* rhombohedral SnPb₃MgS₅ [R3m], uniaxial strain ∥ [0001]: -2.4%: hybrid DFT (HSE06) theoretical band gap 0.65 eV
* tetragonal PbSiAs₂ [I4̄2d]: MS-B86bl (remark: doubtful: the gap is so narrow that the bands may be crossed or inverted) theoretical band gap 0.05 eV
* Er2SbSe [R-3m]: hybrid DFT (HSE06) theoretical band gap 0.00 eV
* hcp Al [P6₃/mmc], uniaxial strain ∥ [0001]: +1.6%, transverse dimensions constant: DFT-PBEsol theoretical band gap 0.00 eV; vs observed: unstrained Al (phase not stated): band gap = 0 eV (a metal, no gap)
* monoclinic Cd₅ZnS₄Se₂ [Cm]: AM05 theoretical band gap 1.10 eV
* AuZnGaSe3 [Cm]: hybrid DFT (HSE06) theoretical band gap 0.43 eV
* SrCaYAgSe4 [P2/m], -1.6% biaxial strain in the (001) plane: PBE0 theoretical band gap 2.41 eV
* orthorhombic GaInZn₂Ag₄ [Cmmm]: PBEsol+D3 theoretical band gap 0.00 eV
* rhombohedral Al₇P₂As₂Sb₃ [R3m]: PBE0 theoretical band gap 1.75 eV
* BeZnTe2 [Pmn21], +2.4% uniaxial strain along [001]: hybrid DFT (HSE06) theoretical band gap 2.72 eV
* rhombohedral SnCdO₃, uniaxial strain ∥ [112̄0]: +0.75%: evGW0@r²SCAN theoretical band gap 2.65 eV; vs observed: unstrained SnCdO3 (ilmenite, R-3): band gap = 3.07 eV
* cubic Re₄TiSc [F4̄3m], fixed ScTiMn₄ cell: optB88-vdW theoretical band gap 0.00 eV
* orthorhombic AuLaSrSTe₂ [Cmcm], (001) biaxial strain, ε = +1.6%: r²SCAN+rVV10 theoretical band gap 0.98 eV
* Heusler GaMnCo₂, uniaxial strain ∥ [110]: -0.8%: DFT-PBEsol theoretical band gap 0.00 eV; vs observed: unstrained GaMnCo2 (L2_1 full Heusler, Fm-3m): band gap = 0 eV (metallic, no gap)
* orthorhombic Sn₂Hf [Cmcm], (001) biaxial strain, ε = -2.25%: HISS theoretical band gap 0.00 eV
* monoclinic GaNaBr₃ [C2/m]: hybrid DFT (HSE06) theoretical band gap 4.28 eV
* trigonal LiCsGeF₆ [P312]: r²SCAN+D3(BJ) theoretical band gap 7.10 eV
* tetragonal AlZrSe [P4/nmm]: hybrid DFT (HSE06) theoretical band gap 0.00 eV
* trigonal Rb₃ClBr₂ [P3̄m1], P = 0.5 GPa: DD-RSH-CAM theoretical band gap 7.94 eV
* cubic AgCu₄Y [F4̄3m], fixed YPd₄Ag cell: HISS theoretical band gap 0.00 eV
* orthorhombic InZnY₂ [Amm2]: HSE12 theoretical band gap 0.00 eV
* Cs2HOCl [P21/m], on the lattice of Rb2HOCl: B1WC theoretical band gap 5.38 eV
* ScGaAl2N4 [Pmm2], +2% biaxial strain in the (001) plane, other dimensions held: hybrid DFT (HSE06) theoretical band gap 3.80 eV
* MoRuIrO6 [P3m1]: HSE12s theoretical band gap 0.00 eV